Simulation summary

| formula | symmetry | system | method | remark | result | measured |
|---|---|---|---|---|---|---|
| high-temperature cubic SnNi3 | - | - | PBEsol+DMFT | - | calculated electronic band gap 0.0 eV | SnNi3 (P63/mmc): band gap 0 eV (metallic, no gap) |
| Cu2LuLaCa2Se6 | Pm, #6 | - | DFT (PBEsol) | - | formation energy per atom -1.5 eV/atom | - |
| LaAg3Sb2 | P-3m1 | - | DFT (PBEsol) | without LO-TO splitting | highest-frequency Γ mode without LO–TO splitting 152 1/cm | - |
| Zn2Ba2PAsO | Cm, #8 | - | DFT-LDA | doubtful | hole eff. mass (directional harmonic avg.) 0.380 m₀ | - |
| Ni2Co2Hf3Si5 | Pmm2, #25 | under 4 GPa | r2SCAN meta-GGA | - | unit cell dimension a 3.930 Å; unit-cell parameter b 7.984 Å; length of lattice vector c 5.669 Å; calculated density 8.506 g/cm^3; mean nearest-neighbor separation 2.358 Å; smallest first-neighbour distance of silicon 2.279 Å | - |
| BiCaSe2Br | C2/m, #12 | - | DFT (PBEsol) | - | hole eff. mass (directional harmonic avg.) 1.679 m₀ | - |
| ordered Ba0.5Sr0.5CuSF | P4mm, #99 | - | r2SCAN meta-GGA | - | lowest Γ-point phonon frequency excluding acoustic modes (imaginary reported as negative) 69.22 1/cm | - |
| MnAg2BaS4 | I222, #23 | - | HSE06 hybrid DFT | - | calculated electronic band gap 0.0 eV | - |
| FeCo3Mn4 | P4/mmm, #123 | - | PET-OMat-S (machine-learned potential) | - | elastic modulus C44 119.8 GPa; Voigt-Reuss-Hill Poisson ratio ν_VRH 0.261; longitudinal acoustic velocity (polycrystalline average) 6.008 km/s; polycrystalline transverse sound velocity 3.416 km/s; θD^el 502.3 K | - |
| pyrite-type MgSe2 | - | - | HSE03 | - | calculated direct band gap 2.629 eV | - |
| ordered GaP0.5As0.5 | R-3m, #166 | - | optB88-vdW | - | atomic volume 23 Å3/atom | - |
| Hf3Ta4TiSi4 | Amm2 | +2% biaxial strain in the (001) plane | r2SCAN meta-GGA | - | electronic density of states near the Fermi level (within about 0.4 eV) 0.511 states/eV per atom; strain energy 14.85 meV/atom; avg. in-plane stress (+ = tension) 6.850 GPa | - |
| BaSe (barium selenide) | P6_3/mmc, #194 | - | PET-OMAD-S (machine-learned potential) | - | elastic modulus C44 21.20 GPa; Voigt-Reuss-Hill Poisson ratio ν_VRH 0.296; longitudinal acoustic velocity (polycrystalline average) 3.415 km/s; polycrystalline transverse sound velocity 1.838 km/s; θD^el 187.0 K | - |
| ZnBa3Se4 | R-3c, #167 | ε = +1.6% along [0001], all other strain components zero | r2SCAN meta-GGA | - | calculated direct band gap 2.252 eV | - |
| V3Te2Se4 | Cm | +2% uniaxial strain along [010] | r2SCAN+D3(BJ) | - | unit cell dimension a 13.66 Å; unit-cell parameter b 3.465 Å; length of lattice vector c 8.739 Å; calculated density 6.232 g/cm^3; mean nearest-neighbor separation 2.476 Å; smallest first-neighbour distance of tellurium 2.545 Å | - |
| ordered Ba0.5Ca0.5Ta0.5Nb0.5O3 | F-43m, #216 | - | HSE06 hybrid DFT | - | electronic density of states near the Fermi level (within about 0.2 eV) 0.228 states/eV per atom | - |